r2SCAN run on SrMoS4 (space group No. 88) finished: formation energy = -1.1 eV/atom
HSE06@PBE run on CaAl2Si2-type BaCd2As2 finished: theoretical smallest direct gap = 0.947 eV; vs experiment: band gap = 0.4 eV (CaAl2Si2-type trigonal, ceramic, four-probe electrical resistivity versus temperature)
LDA run on vacancy-ordered double perovskite Rb2SnCl6, at 2 GPa finished: theoretical band gap = 2.1 eV; vs experiment: Rb2SnCl6 (Fm-3m) at ambient pressure: optical gap = 4.42 eV (powder, diffuse reflectance)
r2SCAN run on Li5Sn2 (space group No. 166) finished: density of states within about 0.2 eV of the Fermi level = 0.156 states/eV per atom
r2SCAN run on VB (space group No. 63), constrained to the NiB lattice finished: density of states within about 0.2 eV of the Fermi level = 0.233 states/eV per atom, mean Fermi velocity = 3.898 10⁵ m/s, Drude plasma energy (mean over directions) = 4.000 eV, resistivity times mean free path, ρλ (mean over directions) = 14.68 10⁻¹⁶ Ω m²
PET-OMAD-S (machine-learned potential) run on MgAl2O4 spinel, [001] axis strained uniaxially by -3% finished: energy relative to the unstrained cell = 4.019 meV/atom, uniaxial stress, positive in tension = -4.213 GPa
PET-OMAD-S (machine-learned potential) run on SrZn2Sb2 (space group P-3m1), +4.5% biaxial strain in the (0001) plane finished: volume = 28 Å³/atom; vs experiment: unstrained SrZn2Sb2 (P-3m1): volume = 27.06 Å³/atom (diffraction)
LDA run on RuO2 (space group No. 136), [001] axis strained uniaxially by -1% finished: density of states within about 0.2 eV of the Fermi level = 0.581 states/eV per atom, energy relative to the unstrained cell = 1.405 meV/atom, uniaxial stress, positive in tension = -4.284 GPa
PBEsol run on GeSiO4 (space group I-4) finished: volume = 15 Å³/atom
PBE run on RhAgCu2 (space group No. 156) finished: volume = 14 Å³/atom
PET-OMAD-S (machine-learned potential) run on hcp Re (space group P63/mmc) finished: volume = 15 Å³/atom; vs experiment: volume = 14.71 Å³/atom (diffraction)
LDA run on NaNCO (space group No. 160), under biaxial strain of +2.4% in the (0001) plane, other dimensions fixed finished: energy relative to the unstrained cell = 2.717 meV/atom, mean in-plane stress, positive in tension = 1.319 GPa
MACE-MPA-0 (machine-learned potential) run on B2 ZnAu (space group No. 221) finished: volume = 16 Å³/atom; vs experiment: volume = 15.48 Å³/atom (diffraction)
r2SCAN+D3(BJ) run on LiN3 (space group No. 166) (remark: doubtful: it includes the strain energy of another functional's geometry) finished: formation energy = -0.2 eV/atom; vs experiment: LiN3 (C2/m): formation enthalpy = 10.8 kJ/mol (298 K)
SevenNet-0 (machine-learned potential) run on TaWMoN3 (space group P3m1) finished: elastic constant C44 = 66.28 GPa, Poisson's ratio (Hill average) = 0.374, longitudinal speed of sound in a polycrystal = 6.142 km/s, transverse speed of sound in a polycrystal = 2.752 km/s, elastic Debye temperature = 421.0 K
AM05 run on YB6 (space group No. 221), at 5 GPa finished: volume = 9 Å³/atom
PET-OMAD-S (machine-learned potential) run on MoZr2C2N (space group No. 156) (remark: without LO-TO splitting) finished: highest zone-center phonon frequency = 626 cm-1
HSE06@PBE run on CaCN2 (space group No. 166) finished: theoretical band gap = 4.9 eV
SevenNet-0 (machine-learned potential) run on cubic Rb2S, (001) biaxial strain, ε = -1.6% finished: volume = 39 Å³/atom; vs experiment: unstrained Rb2S (Fm-3m): volume = 37.31 Å³/atom (diffraction)
r2SCAN+rVV10 run on SiC (space group No. 187) finished: volume = 14 Å³/atom; vs experiment: SiC (51-layer polytype, R3m): volume = 10.34 Å³/atom (diffraction)
PET-OMAD-S (machine-learned potential) run on RbInSe2 (space group No. 166) finished: bulk modulus = 39 GPa
r2SCAN run on SnSi3 (space group No. 115), (001) biaxial strain, ε = +0.75% finished: lattice constant a = 4.063 Å, lattice constant c = 5.720 Å, density = 3.570 g/cm³, mean distance to the nearest neighbour = 2.446 Å, shortest distance from Si to its first shell of neighbours = 2.406 Å, longest distance from Si to its first shell of neighbours = 2.568 Å
PET-MAD-S 1.6 (machine-learned potential) run on zinc-blende GaSb, at 6 GPa finished: volume = 26 Å³/atom
MS2 run on NaH (space group Fm-3m) finished: hole mass (harmonic mean over directions) = 1.553 m_e
PBEsol run on zinc-blende CdS, (001) biaxial strain, ε = +2.4% (remark: without LO-TO splitting) finished: highest zone-center phonon frequency = 233 cm-1; vs experiment: CdS (F-43m): highest zone-centre phonon = 246 cm⁻¹ (film, 4.1 nm, 100 K, in situ resonant Raman)
PET-OMAD-S (machine-learned potential) run on NaYS2 (space group No. 166) finished: shear modulus (Hill average) = 32.07 GPa, Young's modulus (Hill average) = 78.50 GPa, elastic constant C11 = 104.1 GPa, elastic constant C12 = 28.12 GPa, elastic constant C13 = 23.88 GPa, elastic constant C33 = 73.19 GPa
HSE06 run on half-Heusler LiMgN finished: theoretical smallest direct gap = 3.640 eV; vs experiment: LiMgN (alloy, Fm-3m): band gap = 3.2 eV (photoacoustic spectroscopy)
PBEsol run on rock-salt CaO (space group Fm-3m), on the lattice of CdO finished: mean distance to the nearest neighbour = 2.351 Å, mean distance from the Ca site to its 6 nearest neighbours = 2.351 Å
PBEsol run on VRuSi (space group No. 216) (remark: without LO-TO splitting) finished: highest zone-center phonon frequency = 292 cm-1
r2SCAN run on hexagonal close-packed Zn, at 15 GPa finished: phonon-limited resistivity at 300 K = 3 μΩ cm; vs experiment: Zn (hcp, P63/mmc) at ambient pressure: resistivity = 5.92 μΩ cm (293 K)
optB88-vdW run on rock-salt TiB (space group No. 225) finished: density of states within about 0.2 eV of the Fermi level = 0.616 states/eV per atom, mean Fermi velocity = 5.709 10⁵ m/s, shear modulus (Hill average) = 81.50 GPa, Young's modulus (Hill average) = 211.3 GPa, elastic constant C11 = 405.8 GPa, elastic constant C12 = 56.81 GPa; vs experiment: TiB (Pnma): Young's modulus = 371 GPa
PBE run on marcasite-type FeSe2 finished: formation energy = -0.4 eV/atom; vs experiment: formation enthalpy = -108.7 kJ/mol (powder, 298.15 K, assessed thermochemical data)